Computed values

| Crystal | Space group | Case | expt. | Theory | Remark | Result |
|---|---|---|---|---|---|---|
| Mn2Fe | I4/mmm | - | - | r2SCAN meta-GGA | - | volume 13 Å^3/atom |
| SbSe | P-3m1 | - | - | HSE06 hybrid DFT | - | calculated Eg 0.0 eV |
| Rh2InSi | Pmmn | (101) surface | - | r2SCAN meta-GGA | - | surface energy γ 1.4 J/m2 |
| beta-TaRu | - | - | volume = 16.19 Å³/atom (diffraction) | r2SCAN meta-GGA | - | volume 16 Å^3/atom |
| Ca2VO3 | P-3m1 | (10-12) surface plane | - | r²SCAN+U | - | surface energy γ 0.9 J/m2 |
| Pt2Si3 | P63/mmc | (0001) surface plane | - | r2SCAN meta-GGA | - | E_vac − EF 4.3 eV |
| Rb2SnI6 | Fm-3m | - | - | HSE06 hybrid DFT | - | calculated direct band gap 0.68 eV |
| Bi2Pt2O7 (bismuth platinate) | Fd-3m | - | - | HSE06 hybrid DFT | - | formation enthalpy -0.8 eV/atom |
| Cu11O2(AsO4)6 | P-1 | - | - | r²SCAN+U | the magnetic order is undecided | largest local moment 0.73 μ_B; saturation magnetisation μ_0M_s 0.12 T; FM stabilisation energy against the most favourable competing order -10 meV per magnetic atom |
| chalcopyrite zinc silicon arsenide | - | - | - | a photovoltaic cell's simulation (drift-diffusion, with HSE06's gap and AMSET on r²SCAN's bands) | - | light-to-electricity conversion efficiency under the lamp 9.7 %; fill factor under lamp illumination 75 %; short-circuit current density Jsc normalized to lamp irradiance 188 mA/W; open-circuit voltage (VOC) under the lamp 0.69 V |
| LiAlO2 | I-42d | - | LiAlO2 (P41212): volume = 10.52 Å³/atom (diffraction) | r2SCAN meta-GGA | - | volume 10 Å^3/atom |
| Ti2NiB2 | P4/mbm | - | - | r2SCAN meta-GGA | - | calculated Eg 0.0 eV |
| Li2VF6 | P42/mnm | - | - | HSE06 hybrid DFT | - | calculated direct band gap 3.49 eV; ρ 3.12 g/cm³ |
| quaternary Heusler MnFeCoGa | F-43m | - | saturation moment per atom = 0.8 μB (5 K, SQUID magnetometry) | r2SCAN meta-GGA | the magnetic order is undecided | largest local moment 3.17 μ_B; saturation magnetisation μ_0M_s 0.00 T; unsigned degree of spin polarisation at EF 0.00 %; FM stabilisation energy against the most favourable competing order -42 meV per magnetic atom |
| Li3NiO3 | Pnnm | - | - | r²SCAN+U | the magnetic order is undecided | magnetic moment 0.1 Bohr magnetons per atom |
| LiCaBO3 (lithium calcium borate) | Pbca | - | - | diffusion Monte Carlo on cohesion (with LDA's fixed nodes) | - | DMC cohesive energy 5.857 eV/atom |
| ZnIn2SiAs4 | I-42m | - | - | AFQMC on cohesion (against r²SCAN) | - | auxiliary-field quantum Monte Carlo correction to the cohesive energy 0.06 eV/atom |
| Fe3Co5 | Cmmm | - | - | r2SCAN meta-GGA | - | largest local moment 3.05 μ_B; saturation magnetisation μ_0M_s 2.35 T; unsigned degree of spin polarisation at EF 58 %; FM stabilisation energy against the most favourable competing order 139 meV per magnetic atom |
| HoMnSn2 | P21/m | - | - | r2SCAN meta-GGA | 4f moments left out | magnetic moment 0.0 Bohr magnetons per atom |
| YMn2Si2 | I4/mmm | - | - | r2SCAN meta-GGA | - | μ_0M (r2SCAN) 0.00 T |
| Ag3Hg2In3Te8 | P-4 | - | - | r²SCAN+rVV10 | - | magnetic moment 0.0 Bohr magnetons per atom |
| Zr3Cu3O | Fd-3m | - | - | r2SCAN meta-GGA | - | volume 15 Å^3/atom |
| Ca(SCN)2 | C2/c | - | - | the RPA on formation and cohesion (on r²SCAN's orbitals) | - | E_f (RPA) -0.49 eV/atom; RPA cohesive energy 4.89 eV/atom |
| CaSbO2I | P21/m | - | - | r²SCAN+rVV10 | - | ρ 4.89 g/cm³; energy relative to competing phases 26 meV per atom; cohesive energy of the solid 4.47 eV/atom |